Nb2N3 (Pnma): theory against experiment

### Bulk modulus
| source | value | notes |
|---|---|---|
| HSE | 342 GPa | calculated |
| GGA-PBE | 305 GPa | calculated |
| r²SCAN | 327 GPa | calculated |
| LDA | 350 GPa | calculated |
| experiment | 300 GPa | compression in a diamond anvil cell |